First-principles data

## rhombohedral Zn2ScAl3O8 [R-3m]
MACE-MPA-0 (machine-learned potential) results
remark: without LO-TO splitting
top zone-centre optical mode: 683 cm-1

## tetragonal CaBe2N2 [I4/mcm]
GGA-PBEsol results
B0: 118 GPa

## Ga3N2Sb [Cm]
r²SCAN results
density: 6.128 g/cc
mean nearest-neighbor separation: 2.046 Å
lattice parameter along the a axis: 17.24 Å
length of lattice vector b: 3.212 Å
unit cell dimension c: 7.066 Å
interaxial angle β in the conventional cell: 96.14 °

## orthorhombic ZnPt2In [Pmm2], lattice parameters set to MgPt2In values
HSE results
remark: without LO-TO splitting
top zone-centre optical mode: 171 cm-1

## cubic Mn6InGaC2 [Fm-3m]
HISS results
average DOS within approximately ±0.4 eV of the Fermi level: 0.125 states/eV per atom
spin polarisation of the electronic states near the Fermi level: 63.49 %
largest atomic spin magnetic moment: 3.990 μ_B
mixing enthalpy with respect to Pm-3m Mn3InC and Pm-3m Mn3GaC: 1.271 meV per atom

## WTa2Mo6 [P-31m]
EAM (force field) results
elastic stiffness constant C44: 112.5 GPa
Poisson's ratio (Voigt–Reuss–Hill average): 0.312
vL (polycrystal): 5.690 km/s
aggregate shear-wave velocity VS: 2.973 km/s
ΘD (elastic): 392.1 K

## rhombohedral MgZn4S4Te [R3m]
GGA-PBEsol results
min. optical phonon freq. at Γ (imag. as negative): 36.77 cm-1

## hexagonal CaNi3In2 [P6/mmm]
TASK results
calculated VBM–CBM gap: 0.00 eV

## monoclinic ScInAl2N4 [C2/m], +1.6% isotropic strain within the (100) plane
GGA-PBEsol results
average volume per atom: 10.3 Å3/atom

## hexagonal RbIrTe2 [P63/mmc]
vdW-DF3-opt2 results
min. optical phonon freq. at Γ (imag. as negative): 25.51 cm-1

## tetragonal HfO2 [P42/nmc], -1.5% isotropic strain within the (110) plane
GGA-PBEsol results
remark: without LO-TO splitting
top zone-centre optical mode: 686 cm-1
experiment: unstrained HfO2 (P21/c): highest zone-centre phonon = 773 cm⁻¹ (Raman scattering)

## rock-salt HfN [Fm-3m]
TM results
average volume per atom: 11.4 Å3/atom
experiment: volume = 11.53 Å³/atom (diffraction)